We ran AM05 on Ti2AlN (P63/mmc) and found that its isotropic shear modulus is 126 GPa, its isotropic Young's modulus is 303 GPa, its isotropic Poisson's ratio is 0.198, its elastic constant C11 is 333 GPa, its elastic constant C12 is 73.8 GPa and its elastic constant C13 is 95.8 GPa. When Ti2AlN (P63/mmc) is measured, the shear modulus is 112 GPa (ultrasonic pulse echo), the Young's modulus is 277 GPa (211 MAX phase) and the Poisson's ratio is 0.18 (MAX phase, hexagonal).